Experimentally, unstrained Ti2Co (Fd-3m) has a band gap of 0 eV (a metal, no gap). At the PBEsol level, Ti₂Co in I4/mcm (using the Zr₂Co cell parameters) shows a calculated band gap of 0.0 eV. At the r2SCAN level, TiRuRhAl in F4̄3m (remark: doubtful: the gap is so narrow that the bands may be crossed or inverted) shows a calculated band gap of 0.1 eV. According to HSE06, InAl₅N₆ in P31m has a calculated band gap of 4.4 eV. According to evGW@r²SCAN, Cu₂CrInO₄ in C2/m (remark: not the ground state) has a calculated band gap of 2.4 eV. At the r²SCAN+SOC level, ScRhPtIn in I-4m2 shows a calculated band gap of 0.0 eV. According to r2SCAN, α-BaZrP₂O₈ in C2/m has a calculated band gap of 5.0 eV. According to OFR2, HfPb2 in P4/nmm (on the lattice of HfSb2) has a calculated band gap of 0.0 eV. According to LDA, NbV3Ni8 in Immm (+1% biaxial strain in the (001) plane) has a calculated band gap of 0.0 eV. According to r2SCAN, Zr₄PtCu in P4/mmm has a calculated band gap of 0.0 eV. According to DD-RSH-CAM, Lu₂TaNbO₈ in P2 has a calculated band gap of 6.4 eV. At the HSE06 level, In3GaP3As in Cm (-1.2% biaxial strain in the (001) plane) shows a calculated band gap of 1.2 eV. According to evGW@r²SCAN, SrZnSi₂N₄ in I4̄ (using the CaZnSi₂N₄ cell parameters) has a calculated band gap of 4.1 eV. According to r2SCAN, TaMo₅ in Cmmm (at 10 GPa) has a calculated band gap of 0.0 eV. At the HSE06 level, RaSrSTe in R3m ([0001] axis strained by +3%, remaining dimensions unchanged) shows a calculated band gap of 2.5 eV. At the HSE06 level, BaSr₂CaSe₄ in P2/m (uniaxially strained by -3% along [100]) shows a calculated band gap of 2.8 eV. In experiments on unstrained SiC (3C), the band gap is 2.3 eV (indirect; same value listed for 0 K and room temperature). According to HSE06, 10H-SiC in P3m1 (-0.5% uniaxial strain along [0001]) has a calculated band gap of 2.9 eV. At the HSE06 level, Rb₃WO₃F₃ in R3 shows a calculated band gap of 6.1 eV. At the TPSSh level, LaFClI in R3m (biaxially strained by -1.5% in the (0001) plane) shows a calculated band gap of 3.8 eV. According to revTPSS, Rh₄AgLi in Pmmm has a calculated band gap of 0.0 eV. At the HSE06 level, K₂CaCdSb₂ in P4̄m2 (uniaxially strained by +1.2% along [100]) shows a calculated band gap of 1.3 eV. According to OFR2, ZrAuZn₂ in P4/mmm has a calculated band gap of 0.0 eV. According to LDA, Cu₂PS₄ in I4̄2m (biaxially strained by -1.2% in the (001) plane) has a calculated band gap of 0.0 eV. At the HSE06 level, Sc₂ZrIn in P4/mmm (biaxially strained by -1% in the (001) plane) shows a calculated band gap of 0.0 eV. According to GW (G0W0 from HSE06), Rb₂NaInCl₆ in Fm3̄m has a calculated band gap of 6.4 eV. According to HSE06, TiPt₃In₂ in P4/mmm (using the TiRh₃In₂ cell parameters) has a calculated band gap of 0.0 eV. In experiments on Ba3Y4O9 (R3), the band gap is 5.59 eV (powder, diffuse reflectance). At the r²SCAN+rVV10 level, Ba₃Y₄O₉ in R3̄ shows a calculated band gap of 4.1 eV. At the HSE06 level, Ba2GaBiO6 in Fm-3m shows a calculated band gap of 0.6 eV. At the GW (G0W0 from HSE06) level, In₂GaN₃ in P3̄m1 (uniaxially strained by -1.5% along [0001]) shows a calculated band gap of 1.6 eV. At the HSE06 level, LaMnFePb2 in I-4m2 (remark: not the ground state) shows a calculated band gap of 0.0 eV. According to PBEsol, CaLaAgS₃ in P2₁/m has a calculated band gap of 1.1 eV. According to HISS+SOC, BaRh₂GeAs in I4mm (biaxially strained by +3% in the (001) plane) has a calculated band gap of 0.0 eV. According to rSCAN, Mg₂CdZnTe₄ in P3m1 has a calculated band gap of 1.6 eV.